DFT results

1. SbTiZr (space group P4/nmm, No. 129): OFR2 density of states within about 0.2 eV of the Fermi level 0.688 states/eV per atom
2. strontium zincate (space group Pnma, No. 62): DFT-r2SCAN volume 13.7 Å³ per atom; vs measured: volume 13.90 Å³/atom (diffraction)
3. Hf3C2N (space group I4/mmm): DFT-HSE06 elastic constant C33 561.1 GPa, elastic constant C44 202.8 GPa, Poisson's ratio (Hill average) 0.180, longitudinal speed of sound in a polycrystal 6.470 km/s, transverse speed of sound in a polycrystal 4.042 km/s, elastic Debye temperature 576.0 K
4. manganese gallium nitride (space group Pm-3m, No. 221): DFT-HSE06 calculated band gap 0.00 eV
5. TiNb2 (space group Cmcm): DFT-PBEsol lowest optical phonon at the zone centre (negative if imaginary) 78.73 cm⁻¹
6. FrPtF6 (space group R-3m), +2% biaxial strain in the (0001) plane: PET-MAD-S 1.6 (machine-learned potential) (remark: doubtful: it relaxed to a cell whose proportions differ from the given one's by over 8%) volume 19.0 Å³ per atom
7. W2SiP (space group P4mm): rVV10 calculated band gap 0.00 eV
8. CuTi3Zn2 (space group P4/mmm, No. 123): DFT-r2SCAN density of states within about 0.2 eV of the Fermi level 0.644 states/eV per atom, spin polarisation near the Fermi level 5.93 %, largest spin moment on one atom 0.801 μB
9. wurtzite indium monoarsenide (space group P63mc, No. 186), under uniaxial strain of +2% in the [11-20] direction, other dimensions fixed: r2SCAN+D3(BJ)-ATM+SOC energy relative to the unstrained cell 3.421 meV/atom, uniaxial stress, positive in tension 1.891 GPa
10. zinc monoselenide, -1.5% [001] uniaxial strain: DFT-r2SCAN (remark: without LO-TO splitting) highest zone-center phonon 206 cm⁻¹; vs measured: unstrained ZnSe (zincblende, F-43m): highest zone-centre phonon 207 cm⁻¹ (Raman scattering)
11. Ga3TiV2 (space group Cmmm, No. 65), -2.4% [010] uniaxial strain: r2SCAN+SOC volume 14.2 Å³ per atom
12. titanium trisulphide (space group Cmcm, No. 63), (010) biaxial strain, ε = -0.75%: rVV10 volume 19.1 Å³ per atom; vs measured: unstrained TiS3 (P21/m): volume 18.12 Å³/atom (293 K, diffraction)
13. BiInSb2Te6 (space group R3m): rVV10 density of states within about 0.2 eV of the Fermi level 0.068 states/eV per atom
14. titanium tritelluride (space group P21/m, No. 11), at 4 gigapascals: r2SCAN+D3(BJ) density of states within about 0.2 eV of the Fermi level 0.331 states/eV per atom
15. In4Sn2TeS (space group I-4), on the lattice of Ga4Sn2TeS: DFT-r2SCAN (remark: without LO-TO splitting) highest zone-center phonon 316 cm⁻¹
16. Rb2CsTcO4 (space group I-4): DFT (LDA) (remark: doubtful) hole mass (harmonic mean over directions) 4.708 m_e
17. germanium carbide (space group R-3m, No. 166), (0001) biaxial strain, ε = -0.5%: PET-OMat-S (machine-learned potential) mean lattice thermal conductivity at 300 K 151.3 W/(m K), lattice thermal conductivity across the c axis at 300 K 166.7 W/(m K), lattice thermal conductivity along the c axis at 300 K 120.5 W/(m K), mean lattice thermal conductivity at 300 K with a single isotope of each element 245.7 W/(m K)
18. GeHf (space group P63/mmc, No. 194), atoms initially in the NiAs-type arrangement: AM05 formation energy -0.51 eV per atom
19. Cu4Ni2Sb3Sn3 (space group R32, No. 155): PET-OMat-S (machine-learned potential) shear modulus (Hill average) 32.71 GPa, Young's modulus (Hill average) 87.66 GPa, highest zone-centre vibration of the computed cell 233.4 cm⁻¹, energy of mixing from Ni2SnSb and Cu2SnSb in the P-6m2 structure -3.030 meV/atom, Poisson's ratio (Hill average) 0.340, longitudinal speed of sound in a polycrystal 4.080 km/s
20. stannite Cu2SiTe4Zn, at 6 gigapascals: GW (G0W0@HSE06) calculated smallest direct gap 1.440 eV; vs measured: Cu2SiTe4Zn (stannite, I-42m) at ambient pressure: band gap 1.47 eV (300 K, direct)
21. Al2B6Ga (space group R-3m, No. 166): DFT-PBEsol density of states within about 0.2 eV of the Fermi level 0.128 states/eV per atom
22. 3C-carborundum, (111) biaxial strain, ε = +4.5%: PET-OMat-S (machine-learned potential) mean lattice thermal conductivity at 300 K 231.3 W/(m K), lattice thermal conductivity across the c axis at 300 K 213.2 W/(m K), lattice thermal conductivity along the c axis at 300 K 267.4 W/(m K), mean lattice thermal conductivity at 300 K with a single isotope of each element 255.2 W/(m K); vs measured: unstrained SiC (β (cubic, 3C), F-43m): thermal conductivity 5 W/(cm K); unstrained SiC (β, F-43m): thermal conductivity 4.9 W/(cm K)
23. GeSiO4 (space group Cmmm), -3% biaxial strain in the (001) plane, other dimensions held: MACE-MPA-0+D3(BJ) (machine-learned potential) energy relative to the unstrained cell 29.79 meV/atom, mean in-plane stress, positive in tension -19.89 GPa
24. AsCa2NaO (space group P4/mmm, No. 123): DFT-r2SCAN electron effective mass 0.26 electron masses